Calculated properties

| crystal | symmetry | system | method | remark | result | expt. |
|---|---|---|---|---|---|---|
| Cd3ZnS4 | P3m1 | - | LDA | - | calculated band gap 1.11 eV | - |
| MnFe2Co | Immm | - | PW91 | - | density of states within about 0.2 eV of the Fermi level 0.946 states/eV per atom; mean Fermi velocity 2.997 10⁵ m/s; spin polarisation near the Fermi level 24.63 %; largest spin moment on one atom 2.123 μB | - |
| GdGe2Hf2 | I4/mmm | - | PBE | - | formation energy -0.58 eV/atom | - |
| CoAuCu2Sn4 | P3m1 | -3% uniaxial strain along [11-20] | PBEsol | - | density of states within about 0.2 eV of the Fermi level 0.393 states/eV per atom; energy relative to the unstrained cell 4.568 meV/atom; uniaxial stress, positive in tension -2.330 GPa | - |
| NiSi | Pmmn | - | SCAN | - | calculated band gap 0.00 eV | NiSi (Pnma): band gap = 0 eV (a metal, no gap) |
| NbO6Sr2Ti | P4/mmm | +1.6% uniaxial strain along [110] | PBEsol | - | density of states within about 0.2 eV of the Fermi level 0.193 states/eV per atom; energy relative to the unstrained cell 2.242 meV/atom; uniaxial stress, positive in tension 3.826 GPa | - |
| ordered HgS0.875Se0.125 | P3m1 | - | MACE-MPA-0 (machine-learned potential) | without LO-TO splitting | highest zone-center phonon frequency 259 cm-1 | - |
| ordered Ta0.5Nb0.5Si | Immm | - | PBEsol | - | lowest optical phonon at the zone centre (negative if imaginary) -80.64 cm⁻¹ | - |
| AsScSe2Te | - | sheet | HSEsol | - | calculated smallest direct gap 0.605 eV | - |
| CaMgO2 (calcium magnesium oxide) | Imma | - | PBE | - | density 3.337 g/cm³; mean distance to the nearest neighbour 2.252 Å; lattice constant a 6.473 Å; lattice constant b 9.155 Å; lattice constant c 6.476 Å | - |
| Ga3N2P | Imm2 | - | LDA | - | calculated band gap 0.16 eV | - |
| CoMo4Ru | R-3m | at 3 GPa | PBEsol | - | lattice constant a 3.656 Å; lattice constant c 24.39 Å; density 9.595 g/cm³; mean distance to the nearest neighbour 2.458 Å; shortest distance from Mo to its first shell of neighbours 2.408 Å; longest distance from Mo to its first shell of neighbours 3.135 Å | - |
| ordered ZrGe0.5Si0.5O4 | Cmm2 | - | PBEsol | without LO-TO splitting | highest zone-center phonon frequency 824 cm-1 | - |
| Al2Ga2NP3 | R3m | - | GFN1-xTB (tight binding) | - | volume 19.8 Å³/atom | - |
| GaIn3N6Sc2 | Cm | +2.4% biaxial strain in the (001) plane | HSE06 | - | calculated smallest direct gap 2.246 eV | - |
| ordered ZnS0.5Se0.5 | P-4m2 | +1.5% biaxial strain in the (110) plane | GW (G0W0 from PBE) | - | calculated smallest direct gap 2.157 eV | - |
| O6ScSr2Ta | P4/mmm | - | PBEsol | doubtful | mean electron effective mass 0.42 m_e | - |
| InSb3Se6 | - | sheet | PBE+D3(BJ) | - | calculated smallest direct gap 1.052 eV | - |
| ordered GaSb0.25As0.75 | P-43m | - | PBE | - | formation energy -0.28 eV/atom | - |
| ordered InP0.8As0.2 | R3m | +1.5% biaxial strain in the (0001) plane | PBE | - | strain normal to the (0001) plane -0.815 % | - |
| Al2CS | R3m | - | PET-MAD-S 1.6 (machine-learned potential) | - | shear modulus (Hill average) 67.81 GPa; Young's modulus (Hill average) 165.3 GPa; elastic constant C11 228.2 GPa; elastic constant C12 55.93 GPa; elastic constant C13 32.76 GPa; elastic constant C33 190.4 GPa | - |
| HTT lanthanum cuprate | - | +3.6% biaxial strain in the (110) plane | revPBE | - | calculated band gap 0.00 eV | - |
| beta-Si3N4 | P63/m | +2.4% uniaxial strain along [1-100] | PBE | - | hole mass (harmonic mean over directions) 1.062 m_e | - |
| BiSb3Se6 | - | sheet | revPBE | - | electron affinity 4.68 eV | - |
| ordered ZrS1.25Se0.75 | - | sheet | LDA | - | ionization energy 6.05 eV | - |
| ordered KTa0.5Nb0.5O3 | R3m | - | PBE0@PBE | - | calculated smallest direct gap 4.761 eV | - |
| B2 CoGa | - | -3.6% uniaxial strain along [110] | WC | - | density of states within about 0.2 eV of the Fermi level 0.550 states/eV per atom; mean Fermi velocity 3.256 10⁵ m/s | - |
| BaHf2O6Pb | Amm2 | - | LDA | - | mean electron effective mass 0.97 m_e | - |
| CoCu2Ni | P3m1 | - | PET-OMat-S (machine-learned potential) | - | volume 11.3 Å³/atom | - |
| Mn3O2F4 | P42/mnm | - | PBE+U | - | largest spin moment on one atom 4.620 μB | - |
| Mo6PbSe4S4 | P-1 | - | PET-OMat-S (machine-learned potential) | - | shear modulus (Hill average) 27.41 GPa; Young's modulus (Hill average) 69.91 GPa | - |
| MoNbSe8W2 | Pmm2 | +2% uniaxial strain along [001], other dimensions held | rev-vdW-DF2 | - | energy relative to the unstrained cell 4.271 meV/atom; uniaxial stress, positive in tension 3.264 GPa | - |